crystal & symmetry & system & functional & remark & result & observed \\
\hline
GaTiB & P-6m2 & +1% (0001) biaxial strain & OFR2 & - & volume 12.2 Å³/atom & - \\
InRbO2 & R-3m & - & DFT-LDA & - & volume 14.9 Å³/atom & - \\
Sb2STeSe & P2/m & - & r2SCAN+rVV10 & - & min. optical phonon freq. at Γ (imag. as negative) 38.42 1/cm & - \\
B6P2AsSb3 & P3m1 & -2.4% (10-10) biaxial strain & optPBE-vdW & without LO-TO splitting & highest optical phonon frequency at Γ 766 1/cm & - \\
AgLi3Pd4Zr4 & Imm2 & - & DFT (r2SCAN) & - & calculated electronic band gap 0.00 eV & - \\
lithium azide & R-3m & - & DFT (PBEsol) & - & ε_s 9.2 & - \\
InSc2O & R-3m & - & SevenNet-0 (machine-learned potential) & doubtful: it relaxed to a cell whose proportions differ from the given one's by over 8% & min. optical phonon freq. at Γ (imag. as negative) 72.27 1/cm & - \\
tantalum(IV) oxide & P-3m1 & - & rev-vdW-DF2 & - & electronic density of states near the Fermi level (within about 0.2 eV) 0.696 states/eV per atom; mean Fermi velocity ⟨v_F⟩ 3.158 10⁵ m/s & - \\
Ag2SrSe2 & P-3m1 & - & DFT (r2SCAN) & - & Debye temperature from elastic constants 199.3 K & - \\
tantalum monoarsenide & I41md & external pressure of 8 GPa & PET-OMAD-S (machine-learned potential) & - & c44 97.42 GPa; ν_H 0.298; isotropic aggregate V_P 5.186 km s⁻¹; shear sound speed (polycrystalline) 2.782 km s⁻¹; Debye temperature from elastic constants 364.2 K & - \\
AlCuSTe & I212121 & - & DFT (PBEsol) & doubtful & direction-averaged optical dielectric constant 8.884; directionally averaged lattice thermal conductivity κ_L at 300 K 5.261 W m-1 K-1; direction-averaged lattice contribution to the thermal conductivity at 300 K with every element isotopically pure 5.341 W m-1 K-1; n_avg (long-wavelength limit, mean over directions) 2.981 & - \\
NiPtY & Imma & - & DFT (PBEsol) & - & shear sound speed (polycrystalline) 2.500 km s⁻¹; Debye temperature from elastic constants 326.8 K & - \\
NbTi2Si2 & P4/mbm & uniaxial [110] strain of -3% & OFR2 & - & electronic density of states near the Fermi level (within about 0.2 eV) 0.471 states/eV per atom; elastic strain energy 12.76 meV per atom; longitudinal stress in uniaxial tension (+) or compression (−) -8.800 GPa & - \\
AlGaIn2P4 & P3m1 & external pressure of 8 GPa & GAM & - & min. optical phonon freq. at Γ (imag. as negative) 47.35 1/cm & - \\
Sn2HfGeO8 & Cmmm & - & r2SCAN+rVV10 & - & electron effective mass m* 0.29 mₑ & - \\
GaMo3C2 & P63/mmc & - & DFT (PBEsol) & - & B_0 238 GPa & - \\
WC-type vanadium(III) nitride & - & - & DFT (PBEsol) & - & B_0 363 GPa & VN (B1, Fm-3m): bulk modulus = 268 GPa (film on MgO substrate, may not reflect bulk value) \\
Ag2MgSnCl6 & R3 & - & PBE0 & without LO-TO splitting & highest optical phonon frequency at Γ 245 1/cm & - \\
KNO3 & R3m & - & r2SCAN+D3(BJ) & - & electron effective mass m* 2.94 mₑ & - \\
Ga3AlO4 & C2 & - & DFT (r2SCAN) & - & ε_s 15.8 & - \\
Zn3Hg3Se4Te2 & Cm & external pressure of 2 GPa & r2SCAN+D3(BJ) & - & volume 26.5 Å³/atom & - \\
CoPb2 & I4/mcm & - & hybrid DFT (HSE06) & - & electronic density of states near the Fermi level (within about 0.2 eV) 0.408 states/eV per atom; c11 158.2 GPa; c12 49.94 GPa; c13 46.37 GPa; c33 150.3 GPa; c44 -3.52 GPa & - \\
Zn2HgCd3Te6 & P3m1 & external pressure of 1.5 GPa & DFT (r2SCAN) & - & calculated smallest valence-to-conduction band gap at the same k-point 0.762 eV & - \\
Al4Fe5Si & P4/mmm & - & DFT (PBEsol) & - & a 2.813 Å; lattice constant c 14.17 Å; D_calc 6.148 g/cm^3; ⟨d_NN⟩ 2.429 Å; shortest Fe–X distance (X in the first shell) 2.372 Å; maximum first-shell bond length around iron 2.913 Å & - \\
ZnSnO3 & R32 & - & rigid-ion Morse (force field) & without LO-TO splitting & highest optical phonon frequency at Γ 771 1/cm & - \\
RuCu3Al2 & Cmmm & on the lattice of NiCu3Al2 & r2SCAN+rVV10 & - & calculated electronic band gap 0.00 eV & - \\
CoNiTa4 & I422 & uniaxial [001] strain of +0.5% & EAM (force field) & - & min. optical phonon freq. at Γ (imag. as negative) 70.82 1/cm & - \\
ZnCo3 & P4/mmm & - & rev-vdW-DF2 & - & electronic density of states near the Fermi level (within about 0.2 eV) 1.197 states/eV per atom; mean Fermi velocity ⟨v_F⟩ 2.494 10⁵ m/s; spin polarization ratio near the Fermi energy -68.03 %; highest spin moment of any atom 1.605 μB & - \\
CuInSnTe4 & I-4 & - & DFT (r2SCAN) & - & calculated smallest valence-to-conduction band gap at the same k-point 0.667 eV & - \\
Ag2CuAsTe4 & I-4 & +1% biaxial strain in the (110) plane & DFT (r2SCAN) & without LO-TO splitting & highest optical phonon frequency at Γ 192 1/cm & - \\
triiron silicide & Fm-3m & uniaxial [001] strain of -2.4% & LDA+SOC & - & magnetic moment 1.19 μ_B/atom & unstrained Fe3Si (D0_3, Fm-3m): saturation moment per atom = 1.15 μB (polycrystal, 300 K, MPMS magnetometry) \\
zinc-blende cadmium(II) telluride & F-43m & - & DFT (PBEsol) & - & volume 34.2 Å³/atom & volume = 34.01 Å³/atom (diffraction) \\